* zinc-blende AlP (space group F-43m): hybrid DFT (HSE06) high-frequency dielectric constant ε_∞ 7.22, RI 2.69, double refraction 0.000, reflectivity below the band gap 0.209, electronic contribution to the polarizability 6.62 Å³ per formula unit; vs measured: electronic permittivity 7.54, refractive index 3 (zincblende, 300 K)
* CaMg2(PO4)2 (space group P-3, trigonal): hybrid DFT (HSE06) high-frequency dielectric constant ε_∞ 2.34, RI 1.53, double refraction 0.001, reflectivity below the band gap 0.044, electronic contribution to the polarizability 12.9 Å³ per formula unit
* LaAg2InF8 (space group P2/m, monoclinic): hybrid DFT (HSE06) high-frequency dielectric constant ε_∞ 2.53, RI 1.59, double refraction 0.009, reflectivity below the band gap 0.052, electronic contribution to the polarizability 14.1 Å³ per formula unit
* MgGa2SnAs4 (space group I-42m, tetragonal): r2SCAN and r2SCAN+rVV10 high-frequency dielectric constant ε_∞ 11.0, ionic dielectric constant 2.28, RI 3.32, double refraction 0.046, reflectivity below the band gap 0.288, electronic contribution to the polarizability 36.5 Å³ per formula unit
* LiGdO2 (space group Pnma, orthorhombic): hybrid DFT (HSE06) high-frequency dielectric constant ε_∞ 3.52, RI 1.87, double refraction 0.112, reflectivity below the band gap 0.093, electronic contribution to the polarizability 5.63 Å³ per formula unit
* alpha-ferric oxide (space group R-3c, rhombohedral): PBEsol+U high-frequency dielectric constant ε_∞ 8.91, ionic dielectric constant 17.6, RI 2.99, double refraction 0.215, reflectivity below the band gap 0.248, electronic contribution to the polarizability 8.71 Å³ per formula unit; vs measured: electronic permittivity 6.7 (single crystal, along c, infrared reflectivity), refractive index 2.988 (hematite), size of the birefringence 0.28 (hematite, at 589 nm, approximate)
* Ba3Ta2VO9 (space group P-3m1, trigonal): hybrid DFT (HSE06) high-frequency dielectric constant ε_∞ 5.06, RI 2.25, double refraction 0.000, reflectivity below the band gap 0.148, electronic contribution to the polarizability 28.3 Å³ per formula unit
* cubic perovskite barium titanate: hybrid DFT (HSE06) high-frequency dielectric constant ε_∞ 5.44, RI 2.33, double refraction 0.000, reflectivity below the band gap 0.160, electronic contribution to the polarizability 9.08 Å³ per formula unit; vs measured: refractive index 2.4 (cubic, single crystal, approximate, above Curie point, interferometry); BaTiO3 (P4mm): electronic permittivity 5.8 (from n squared), size of the birefringence 0.097 (single crystal, at 450 nm)
* Ag(O2)F (space group C222_1, orthorhombic): r2SCAN and HSE06 high-frequency dielectric constant ε_∞ 3.57, ionic dielectric constant 4.11, RI 1.89, double refraction 0.423, reflectivity below the band gap 0.095, electronic contribution to the polarizability 6.36 Å³ per formula unit
* Ruddlesden–Popper Cs2SnI2Cl2: hybrid DFT (HSE06) high-frequency dielectric constant ε_∞ 3.90, RI 1.98, double refraction 0.010, reflectivity below the band gap 0.108, electronic contribution to the polarizability 34.1 Å³ per formula unit
* Ag2Zn3F8 (space group C2/m, monoclinic): hybrid DFT (HSE06) high-frequency dielectric constant ε_∞ 2.40, RI 1.55, double refraction 0.031, reflectivity below the band gap 0.046, electronic contribution to the polarizability 13.7 Å³ per formula unit
* PF5 (phosphorus pentafluoride) (space group I4/m, tetragonal): hybrid DFT (HSE06) high-frequency dielectric constant ε_∞ 1.94, RI 1.39, double refraction 0.069, reflectivity below the band gap 0.027, electronic contribution to the polarizability 3.84 Å³ per formula unit
* BaZnTe2O7 (space group Ama2): hybrid DFT (HSE06) high-frequency dielectric constant ε_∞ 3.76, RI 1.94, double refraction 0.200, reflectivity below the band gap 0.102, electronic contribution to the polarizability 18.0 Å³ per formula unit
* Ba(AsF6)(BF4) (space group Pnma, orthorhombic): DFT (r2SCAN) (remark: has imaginary modes) high-frequency dielectric constant ε_∞ 1.91, RI 1.38, double refraction 0.004, reflectivity below the band gap 0.026, electronic contribution to the polarizability 11.0 Å³ per formula unit, highest infrared-active longitudinal optical mode frequency 1137 cm-1
* Pb2SnO4 (lead-tin yellow type I) (space group P4_2/mbc, tetragonal): DFT (r2SCAN) high-frequency dielectric constant ε_∞ 4.84, ionic dielectric constant 8.00, RI 2.20, double refraction 0.017, reflectivity below the band gap 0.141, electronic contribution to the polarizability 16.5 Å³ per formula unit; vs measured: refractive index 2.29 (lead-tin yellow type I, at 589 nm)
* WO3 (tungsten trioxide) (space group P2_1/c, monoclinic): DFT (r2SCAN) high-frequency dielectric constant ε_∞ 5.35, ionic dielectric constant 30.1, RI 2.31, double refraction 0.302, reflectivity below the band gap 0.157, electronic contribution to the polarizability 7.51 Å³ per formula unit; vs measured: WO3 (amorphous): refractive index 2.5 (film, at 500 nm, effective index, CVD at 200 C on Si(111), as-deposited, possibly off-stoichiometric, ellipsometry); WO3 (phase not stated): electronic permittivity 5 (298 K, evaporated film)
* YSc3O6 (space group P2_1/m, monoclinic): DFT (r2SCAN) high-frequency dielectric constant ε_∞ 4.51, ionic dielectric constant 15.3, RI 2.12, double refraction 0.082, reflectivity below the band gap 0.130, electronic contribution to the polarizability 14.8 Å³ per formula unit
* LaCrRuO6 (space group P-1, triclinic): r2SCAN+U and HSE06 high-frequency dielectric constant ε_∞ 5.74, ionic dielectric constant 17.6, RI 2.40, double refraction 0.497, reflectivity below the band gap 0.169, electronic contribution to the polarizability 17.1 Å³ per formula unit
* SbAsO4 (space group P2_1/m, monoclinic): hybrid DFT (HSE06) high-frequency dielectric constant ε_∞ 3.73, RI 1.93, double refraction 0.226, reflectivity below the band gap 0.101, electronic contribution to the polarizability 9.97 Å³ per formula unit
* Ca2GaMoO6 (space group P2_1/c, monoclinic): r2SCAN+U and HSE06 high-frequency dielectric constant ε_∞ 4.60, ionic dielectric constant 23.3, RI 2.15, double refraction 0.036, reflectivity below the band gap 0.133, electronic contribution to the polarizability 14.8 Å³ per formula unit
* Ba3SrMg4F16 (space group Cm, monoclinic): DFT (r2SCAN) high-frequency dielectric constant ε_∞ 2.19, ionic dielectric constant 9.15, RI 1.48, double refraction 0.027, reflectivity below the band gap 0.038, electronic contribution to the polarizability 23.2 Å³ per formula unit
* CoF3 (cobalt trifluoride) (space group I4/mcm, tetragonal): hybrid DFT (HSE06) high-frequency dielectric constant ε_∞ 2.73, RI 1.65, double refraction 0.032, reflectivity below the band gap 0.061, electronic contribution to the polarizability 4.83 Å³ per formula unit; vs measured: CoF3 (R-3c): refractive index 1.726 (at 589 nm, greatest principal value)
* ErScS3 (space group Pnma, orthorhombic): DFT (r2SCAN) high-frequency dielectric constant ε_∞ 7.24, ionic dielectric constant 12.9, RI 2.69, double refraction 0.083, reflectivity below the band gap 0.210, electronic contribution to the polarizability 16.9 Å³ per formula unit
* Cs2MnFe(CN)6 (cesium manganese ferrocyanide) (space group Fm-3m, cubic): r2SCAN and HSE06 (remark: has imaginary modes) high-frequency dielectric constant ε_∞ 2.84, RI 1.69, double refraction 0.000, reflectivity below the band gap 0.065, electronic contribution to the polarizability 26.2 Å³ per formula unit, highest infrared-active longitudinal optical mode frequency 2133 cm-1
* Y3Ge6N11 (space group P4bm): DFT (r2SCAN) (remark: has imaginary modes) high-frequency dielectric constant ε_∞ 5.35, RI 2.31, double refraction 0.009, reflectivity below the band gap 0.157, electronic contribution to the polarizability 38.0 Å³ per formula unit, highest infrared-active longitudinal optical mode frequency 1046 cm-1
* Na2UTe2O10 (space group C2/m, monoclinic): DFT (r2SCAN) high-frequency dielectric constant ε_∞ 3.55, ionic dielectric constant 6.66, RI 1.88, double refraction 0.264, reflectivity below the band gap 0.094, electronic contribution to the polarizability 22.9 Å³ per formula unit
* SnICl (space group Pnma): r2SCAN and r2SCAN+rVV10 high-frequency dielectric constant ε_∞ 6.04, ionic dielectric constant 33.1, RI 2.46, double refraction 0.369, reflectivity below the band gap 0.178, electronic contribution to the polarizability 14.2 Å³ per formula unit
* CsMgF3 (space group Pm-3m): DFT (r2SCAN) high-frequency dielectric constant ε_∞ 2.37, ionic dielectric constant 4.71, RI 1.54, double refraction 0.000, reflectivity below the band gap 0.045, electronic contribution to the polarizability 5.53 Å³ per formula unit
* AlPS4 (space group I222): hybrid DFT (HSE06) high-frequency dielectric constant ε_∞ 3.89, RI 1.97, double refraction 0.308, reflectivity below the band gap 0.107, electronic contribution to the polarizability 17.2 Å³ per formula unit
* Ca2Cu(PO4)2 (space group P-1): hybrid DFT (HSE06) high-frequency dielectric constant ε_∞ 2.69, RI 1.64, double refraction 0.085, reflectivity below the band gap 0.059, electronic contribution to the polarizability 14.5 Å³ per formula unit
* Rb2PtC2 (space group P-3m1): DFT (r2SCAN) high-frequency dielectric constant ε_∞ 6.49, ionic dielectric constant 4.99, RI 2.55, double refraction 1.774, reflectivity below the band gap 0.190, electronic contribution to the polarizability 20.3 Å³ per formula unit
* orthorhombic perovskite barium hafnium sulfide: hybrid DFT (HSE06) high-frequency dielectric constant ε_∞ 5.95, RI 2.44, double refraction 0.181, reflectivity below the band gap 0.175, electronic contribution to the polarizability 18.2 Å³ per formula unit